LAK predicts that hexagonal Pd2Ge in P-62m (-2% biaxial strain in the (0001) plane) has a density of states within about 0.2 eV of the Fermi energy of 0.230 states/eV per atom, a strain energy per atom of 5.070 meV per atom and an avg. in-plane stress (+ = tension) of -2.469 GPa. SevenNet-l3i5 (machine-learned potential) gives Na4H2O2BrCl in Pm a formation energy of -1.5 eV/atom. DFT (r2SCAN) predicts that Ca2Si3O8 in C2/m (lattice parameters set to Ca2Ge3O8 values) (remark: without LO-TO splitting) has a highest Γ-point phonon frequency of 753 1/cm. GFN1-xTB (tight binding) predicts that cubic BAs in F-43m (under uniaxial strain of -0.8% in the [110] direction) has an atomic volume of 13 Å³/atom. Experimentally, unstrained BAs (F-43m) has a volume of 13.63 Å³/atom (diffraction). DFT (LDA) predicts that RbK4AuP2 in R-3m has a formation energy of -0.4 eV/atom. DFT (r2SCAN) gives AlBP2 in R3m (+2% uniaxial strain along [0001]) a mean lateral strain ε_lat of -0.359 %. vdW-DF2 predicts that TaVMoCu in F-43m has a calculated band gap of 0.0 eV. SG4 gives LaScTa2O8 in C2 (remark: doubtful) a mh* (harmonic average over directions) of 2.456 m0. HISS+SOC predicts that Pb3S2Se in C2/c has a calculated Eg^dir of 0.393 eV. DFT (LDA) gives Ru2FePd5 in I4/mmm (remark: not the ground state) a magnetic moment of 0.4 μB per atom. DFT (r2SCAN) gives RhPt3 in P4/mmm (remark: doubtful) a mean Fermi speed of 3.217 10⁵ m/s. DFT (r2SCAN) predicts that AuIn2Sn2Sb in R-3m has an atomic volume of 26 Å³/atom.